First-principles data

## BiSi2O4 (P-1, no. 2)
r2SCAN results
ΔEf: -2.55 eV atom⁻¹

## GaSrO (P2_1/m, no. 11)
r2SCAN results
calculated density: 5.38 g cm⁻³
formation energy with respect to competing phases: 157 meV per atom
E_coh per atom: 4.34 eV atom⁻¹
N(EF): 0.08 per eV per atom

## MnNbSb (F-43m, no. 216), double counting: fixed, bands: pbesol, kelvin: 600
PBEsol+DMFT at 600 K with a fixed double counting, paramagnetic results
band gap of the paramagnetic state from DMFT: 0.0 eV
DMFT mass enhancement: 2.61
DMFT electronic specific heat coefficient per formula unit: 39.3 mJ/(mol K²)
maximum single-axis long-lived local moment of the paramagnetic phase from DMFT: 1.17 μ_B
max. local √⟨m_z²⟩ (DMFT): 2.20 μ_B

## CuS2 (P2/m, no. 10)
r2SCAN+rVV10 results
bulk modulus: 85 GPa
lab value: CuS2 (Pa-3): bulk modulus = 98.8 GPa (powder, X-ray diffraction to 7 GPa)

## OsTm4LaTe4 (I4/mmm, no. 139)
r2SCAN+rVV10 results
ΔEf: -1.16 eV atom⁻¹

## Pt2Y2Te5 (C2/m, no. 12)
r2SCAN+rVV10 results
calculated density: 8.17 g cm⁻³
formation energy with respect to competing phases: 26 meV per atom
E_coh per atom: 4.80 eV atom⁻¹
N(EF): 0.03 per eV per atom

## Li2CaNiO3 (R3m)
r2SCAN results
bulk modulus: 127 GPa

## Ge2VN4 (P63/mmc), double counting: fixed, bands: pbesol, kelvin: 600
PBEsol+DMFT at 600 K with a fixed double counting results
magnetic-ion character at the poorer band edge in DMFT, set to 0 if gapless or if a wide band determines the gap: 0.00 %

## Hf5NbC6 (C2/m)
r2SCAN results
bulk modulus: 258 GPa

## VIn2O5 (Pna2_1, no. 33)
a test of r2SCAN+U's magnetic order (no splitting calculated) results
remark: not an altermagnet, but too close in energy to one to be ranked
mean AM spin splitting at the HSE06 level: 0.000 eV

## Ti3SiC (Pnma), no spin
r2SCAN results
calculated density: 4.54 g cm⁻³
E_coh per atom: 6.14 eV atom⁻¹
N(EF): 0.54 per eV per atom

## Ni3SnTeO8 (R-3m)
r2SCAN+U results
volume: 12.0 A^3/atom